Computed values

yttrium orthoniobate in P2/c / PBEsol / unit-cell edge length a 5.091 Å / cell length b 5.396 Å / unit-cell parameter c 5.284 Å / volumetric mass density 5.657 g/cm3 / mean nearest-neighbour distance 1.967 Å / β (conventional cell) 96.12 degrees; vs measured: YNbO4 (C2/c): density 5.52 g/cm³
perite (PbBiO2Cl), shear strain of +2.25% between the [010] and [001] directions / PET-OMat-S (machine-learned potential) / strain energy Es 0.320 meV/atom / shear stress τ 0.222 GPa
La2RuAlO6 in P4/mmm / HSE06 / maximum site-projected spin moment 0.607 Bohr magnetons
Ba2LaCu2TaO8 in P4/mmm / PBEsol / enthalpy of formation -2.51 eV per atom
Al5P3Sb2 in R3m / PBEsol / atomic volume 23.7 Å³ per atom
WO3 in Cmcm / PBE / minimum optical phonon frequency ω_min at the Γ point (imaginary modes negative) 70.99 cm⁻¹
CaSc2HfO6 in P4/mmm / SevenNet-0 (machine-learned potential) / atomic volume 12.6 Å³ per atom
ZrTaCu2 in P4mm, +3% (001) biaxial strain / EAM (force field) / atomic volume 15.7 Å³ per atom
GeHfO4 in P-421m / PBE / minimum optical phonon frequency ω_min at the Γ point (imaginary modes negative) 92.32 cm⁻¹
FePtNi2 in P-6m2, +2.4% strain applied along the [1-100] axis / LDA / magnetic moment 1.03 μB per atom
Ag3CuIn4 in Pmm2, -0.75% (001) biaxial strain / r2SCAN / unit-cell edge length a 3.118 Å / cell length b 8.707 Å / unit-cell parameter c 5.982 Å / volumetric mass density 8.654 g/cm3 / mean nearest-neighbour distance 2.809 Å / d_min(In–first shell) 2.748 Å
AuScO3 in C2/c / SevenNet-l3i5 (machine-learned potential) / enthalpy of formation -1.71 eV per atom
ordered Ge1.5Si1.5N4 in Imm2, -1.5% (001) biaxial strain / PET-MAD-S 1.6 (machine-learned potential) / strain energy Es 6.621 meV/atom / mean in-plane normal stress in the tension-positive convention -8.032 GPa
Na2Ti2Sb2O in I4/mmm / PBE / magnetic moment 0.06 μB per atom
RuCu in Pm-3m, keeping the RuAl lattice / LDA (remark: doubtful) / C12 185.5 GPa / νH 0.359
scandium orthoarsenate in I41/a / PBEsol / volumetric mass density 4.942 g/cm3 / mean nearest-neighbour distance 1.798 Å / unit-cell edge length a 4.813 Å / unit-cell parameter c 10.67 Å / mean Sc-site bond distance (CN = 8) 2.219 Å
Zn2HfSnO6 in R3, -0.5% strain applied along the [11-20] axis / PBEsol / atomic volume 11.4 Å³ per atom
SnGe2SiO8 in P2/m, -0.5% (001) biaxial strain / PBEsol / longest center-to-vertex distance in the Si coordination polyhedron 1.847 Å / lattice strain perpendicular to the (001) planes 0.565 %
ErAuSn in F-43m / CHGNet 0.3.0 (machine-learned potential) / atomic volume 25.1 Å³ per atom; vs measured: volume 24.02 Å³/atom (diffraction)
Sr2IrNiO6 in I4/m, at 12 GPa / PBE / maximum site-projected spin moment 1.633 Bohr magnetons
In2GaSb3 in P3m1 / PBEsol / enthalpy of formation -0.07 eV per atom
ordered Cd0.5Zn0.5Se in R3m / vdW-DF-C09 (remark: without LO-TO splitting) / ω_max(Γ) 214 cm⁻¹
LiPd in P-6m2, (10-10) in-plane biaxial strain of +3%, no out-of-plane cell relaxation / PET-OMAD-S (machine-learned potential) / minimum optical phonon frequency ω_min at the Γ point (imaginary modes negative) 152.7 cm⁻¹
auricupride (AuCu3), -1.6% (001) biaxial strain / PBEsol (remark: doubtful) / mean Fermi velocity ⟨vF⟩ 8.138 10⁵ m/s